[r2SCAN+rVV10] Lu2In3Sn3 [R-3m, no. 166]: magnetic moment = 0.00 μB per atom
[HSE06] ordered Ba0.5Sr0.5O [P6_3/mmc, no. 194]: volume = 18.7 Å³ per atom
[PBEsol] Ti3O4 [I4/mmm]: formation energy = -2.91 eV per atom
[a learned potential, harmonic, on a structure that the potential relaxed and DFT didn't] LiCoF4 [Cmmm, no. 65]: lowest optical phonon at Γ (negative if imaginary) by a learned potential = 78 cm⁻¹, highest phonon at Γ without the LO shift by a learned potential = 583 cm⁻¹, lowest phonon among the waves that double the cell (negative if imaginary) by a learned potential = 81 cm⁻¹, most imaginary phonon (negative, or 0 if there is none) by a learned potential = 0 cm⁻¹, top of the phonon spectrum by a learned potential = 672 cm⁻¹, mean phonon frequency by a learned potential = 310 cm⁻¹
[r2SCAN] CaCu2Si2 [I4/mmm, no. 139]: plasmonic quality −ε1/ε2 at 532 nm = 0.00, reflectance at 532 nm = 36 %, transmittance of daylight through a film 10 nm thick = 47 %, contrast of the reflectance between polarisations at 532 nm = 3 points, ratio of the second-greatest to the greatest of the three principal plasma energies = 0.85
[r2SCAN+rVV10] Co2B [I4/mcm, no. 140]: magnetic moment = 0.89 μB per atom; vs observed: saturation moment per atom 0.507 μB (Al2Cu type, bulk magnetic measurements)
[PBEsol] rock-salt PaAs: logarithmic mean energy of the phonons that couple = 11.3 meV, product of λ and the phonons' mean square energy = 15 meV²
[r2SCAN] tetragonal WO3 [P4/nmm, no. 129]: volume = 13.9 Å³ per atom; vs observed: volume 13.83 Å³/atom (diffraction)
[r2SCAN+D4] ZnZrN2 [P3m1, no. 156]: volume = 13.1 Å³ per atom
[r2SCAN] KAlF4 [P21/c]: volume = 12.9 Å³ per atom; vs observed: KAlF4 (P4/mbm): volume 13.04 Å³/atom (diffraction)
[r2SCAN] BaRh2P2 [I4/mmm, no. 139], element: Rh: mean screening shift of Rh 3d5/2 = 0.13 eV
[r2SCAN+rVV10] NaMo2Te4F [P6_3/mmc, no. 194]: density = 6.41 g/cm³, cohesive energy = 3.89 eV/atom